DFT results

According to DFT (PBEsol), CaCoCu2 (R3m) has a net magnetic moment of 0.24 μB per atom. According to PBEsol+SOC, MnGa (P213) (at 15 GPa) has a net magnetic moment of 1.04 μB per atom. According to DFT (r2SCAN), PbMn3 (Fm-3m) (remark: not the ground state) has a net magnetic moment of 2.92 μB per atom. According to DFT (LDA), MnAu2GeS4 (I-4) has a net magnetic moment of 0.00 μB per atom. According to r²SCAN+SOC, Ga2FeSe4 (P-42m) (remark: not the ground state) has a net magnetic moment of 0.57 μB per atom. According to DFT (r2SCAN), Sn3Fe4 (I4/mmm) has a net magnetic moment of 1.53 μB per atom. According to DFT (PBEsol), RhNaF6 (R-3) (-1.6% biaxial strain parallel to (0001)) has a net magnetic moment of 0.25 μB per atom. At the DD-r²SCANH level, Tl2MoNaF6 (Fm-3m) (-1% biaxial strain parallel to (111)) shows a net magnetic moment of 0.30 μB per atom. At the r²SCAN+rVV10 level, SnFeCo2 (P4/mmm) shows a net magnetic moment of 1.48 μB per atom. As measured, SnFeCo2 (Fm-3m) has a saturation moment per atom of 1.295 μB (film, 5 K, magnetometry). According to AM05+SOC, full-Heusler Co2FeGe (+1.6% strain applied along the [111] axis) has a net magnetic moment of 1.37 μB per atom. In experiments on unstrained Co2FeGe (L2_1, Fm-3m), the saturation moment per atom is 1.43 μB. According to WC, TaFeF6 (Fm-3m) (+2% strain applied along the [001] axis) has a net magnetic moment of 0.38 μB per atom. At the optB88-vdW level, Rh2FeTi3 (P4/mmm) (keeping the Zr3FeRh2 lattice) shows a net magnetic moment of 0.13 μB per atom. According to LDA+SOC, VFe2Ni (P4/mmm) (at 2.5 GPa) (remark: doubtful) has a net magnetic moment of 0.60 μB per atom. At the rVV10 level, L12 Pt3Fe (remark: not the ground state) shows a net magnetic moment of 1.05 μB per atom. In the lab, Fe0.25Pt0.75 (alloy, Fm-3m) shows a saturation moment per atom of 0.94 μB (4.2 K, magnetization). According to DFT (r2SCAN), BaSr5Ni2O8 (C2) has a net magnetic moment of 0.25 μB per atom. At the hybrid DFT (HSE06) level, Cu2FeCd3O6 (C2/m) shows a net magnetic moment of 0.50 μB per atom.